Computed values

## Li2Mn2GaTe5 in P1
r²SCAN results
average volume per atom: 30.5 Å^3/atom

## W3RhP2 in P21/m
r2SCAN+rVV10 results
average volume per atom: 13.9 Å^3/atom

## Mo5N4 in P-31m
r²SCAN results
average volume per atom: 11.3 Å^3/atom

## Mg2AsBr in I-42d
HSE06 results
average volume per atom: 28.7 Å^3/atom

## GaB in Im-3
r²SCAN results
average volume per atom: 14.2 Å^3/atom

## Zr4C3 in C2/m
r²SCAN results
average volume per atom: 15.0 Å^3/atom

## RhSiSb in P21, NM calculation
r2SCAN+rVV10 results
average volume per atom: 19.3 Å^3/atom

## Li3WO5H in P-1
r²SCAN results
average volume per atom: 8.6 Å^3/atom

## ScF3 in Pnma, NM calculation
r2SCAN+U results
average volume per atom: 10.6 Å^3/atom
experiment: ScF3 (Pm-3m): volume = 16.15 Å³/atom (300 K, diffraction)

## Y2ScNi2Bi5 in I-4m2
r2SCAN+rVV10 results
average volume per atom: 24.6 Å^3/atom

## SrCu4O3 in Pmmm
r²SCAN results
average volume per atom: 12.6 Å^3/atom

## MoGa2Si in P21/c
r²SCAN results
average volume per atom: 18.4 Å^3/atom

## Co5Pt in R32
r²SCAN results
average volume per atom: 11.6 Å^3/atom

## FeIn4Si5 in P3m1
r²SCAN results
average volume per atom: 20.9 Å^3/atom

## AlPS4 in I222
r2SCAN+rVV10 results
average volume per atom: 24.4 Å^3/atom
experiment: AlPS4 (P222): volume = 23.99 Å³/atom (diffraction)

## LiCuMn3Te4 in Pna21
r²SCAN results
average volume per atom: 23.5 Å^3/atom

## Ga8Si in P2/c
r²SCAN results
average volume per atom: 19.6 Å^3/atom

## Al2MoO6 in P42/mnm
r2SCAN+rVV10 results
average volume per atom: 9.5 Å^3/atom

## FeTcF7 in C2221
r2SCAN+U+rVV10 results
average volume per atom: 12.1 Å^3/atom

## Nb3P4 in Cm
r2SCAN+rVV10 results
average volume per atom: 15.9 Å^3/atom

## Sc(IO3)(SeO4) in P1
r²SCAN results
average volume per atom: 16.4 Å^3/atom

## Fe2TeI3 in P3m1
HSE06 results
average volume per atom: 37.4 Å^3/atom

## BiAl3Te6 in P1
r2SCAN+rVV10 results
average volume per atom: 32.8 Å^3/atom

## Y3Ni6N in P21/m
r²SCAN results
average volume per atom: 14.6 Å^3/atom

## YZrAsS5 in P1, NM calculation
r2SCAN+rVV10 results
average volume per atom: 20.9 Å^3/atom

## La3CuO5 in P21/m
r²SCAN results
average volume per atom: 16.9 Å^3/atom

## modified-fluorite RuO2, NM calculation
r²SCAN results
average volume per atom: 9.4 Å^3/atom
experiment: RuO2 (P42/mnm): volume = 10.46 Å³/atom (diffraction)

## SiOSe in Cmc21, NM calculation
r2SCAN+rVV10 results
average volume per atom: 20.2 Å^3/atom

## SnSe7 in P1
r2SCAN+rVV10 results
average volume per atom: 28.5 Å^3/atom

## WBi in P-3m1
r2SCAN+rVV10 results
average volume per atom: 25.7 Å^3/atom

## PtSi2P4 in P-3m1
r2SCAN+rVV10 results
average volume per atom: 20.5 Å^3/atom

## Ti3Ni5B2 in P4/mbm
r²SCAN results
average volume per atom: 11.0 Å^3/atom